First-principles data

[DD-r2SCANH with spin-orbit coupling] IrS2 (Pnma), on the r2SCAN structure: theoretical smallest valence-to-conduction band separation at the same k-point = 1.04 eV; vs experiment: optical gap = 0.9 eV (orthorhombic, polycrystal, p-type)
[G0W0 from HSE06] A-type praseodymium sesquioxide, at the r2SCAN geometry (remark: 4f levels left out): theoretical E_gap = 6.10 eV; vs experiment: band gap = 3.8 eV (hexagonal)
[HSE06] C14 Laves phase NbFe2 (P63/mmc): net magnetic moment μ = 1.65 Bohr magnetons per atom
[revPBE+D3] hexagonal In₂BP₃O₁₂ (No. 176): lattice parameter along the a axis = 8.204 Å, unit-cell edge length c = 7.859 Å; vs experiment: a = 8.17, c = 7.737 Å (293 K, diffraction)
[r²SCAN] LiI (Fm-3m): atomic volume = 27.3 Å³ per atom; vs experiment: volume = 27.00 Å³/atom (diffraction)
[G0W0 from HSE06] scheelite-type strontium molybdate (No. 88), at the r2SCAN geometry: theoretical smallest valence-to-conduction band separation at the same k-point = 6.58 eV
[AM05, under hydrostatic pressure] chalcopyrite copper gallium disulfide: incompressibility = 85 GPa; vs experiment: bulk modulus = 96 GPa
[HSE06+D3] cubic CdO (cadmium(II) oxide) (No. 225): lattice parameter along the a axis = 4.660 Å; vs experiment: a = 4.71 Å (NaCl type)
[r²SCAN] orthorhombic Ba₄Ru₃O₁₀ (No. 64): aggregate shear modulus = 48.6 GPa, aggregate Young's modulus = 127 GPa, isotropic Poisson ratio ν = 0.305, single-crystal elastic constant C11 = 185 GPa, single-crystal elastic constant C12 = 77.0 GPa, single-crystal elastic constant C13 = 68.3 GPa
[LDA] portlandite (slaked lime): aggregate shear modulus = 26.0 GPa, aggregate Young's modulus = 66.8 GPa, isotropic Poisson ratio ν = 0.286, single-crystal elastic constant C11 = 121 GPa, single-crystal elastic constant C12 = 42.9 GPa, single-crystal elastic constant C13 = 22.2 GPa; vs experiment: shear modulus = 20.9 GPa (single crystal, Brillouin scattering), Young's modulus = 51.4 GPa (single crystal, Brillouin scattering), Poisson's ratio = 0.305, C11 = 99.28 GPa (portlandite), C12 = 36.18 GPa (portlandite), C13 = 8.4 GPa (single crystal, Brillouin scattering)
[B3LYP] orthorhombic Rb₂AgVS₄ (No. 70): lattice parameter along the a axis = 5.990 Å, b = 13.926 Å, unit-cell edge length c = 24.029 Å; vs experiment: a = 5.82, b = 13.359, c = 23.184 Å (diffraction, on the paper's own axes)
[PBE0] alpha-manganese molybdate: theoretical E_gap = 4.57 eV
[revTPSS] cubic Laves phase YRh₂: atomic volume = 17.3 Å³ per atom; vs experiment: volume = 17.49 Å³/atom (diffraction)
[r2SCAN+D3] cubic Tl₂O₃ (thallic oxide) (No. 206): lattice parameter along the a axis = 10.575 Å; vs experiment: a = 10.59 Å (D5_3 (bixbyite type), diffraction)
[optB88-vdW] Tb3Fe5O12 (Ia-3d): formation energy = -2.43 eV atom⁻¹
[rVV10] tellurobismuthite (bismuth(III) telluride): lattice parameter along the a axis = 4.497 Å, unit-cell edge length c = 31.372 Å; vs experiment: a = 4.383, c = 30.487 Å (293 K, maximum-melting composition, slightly Bi-rich)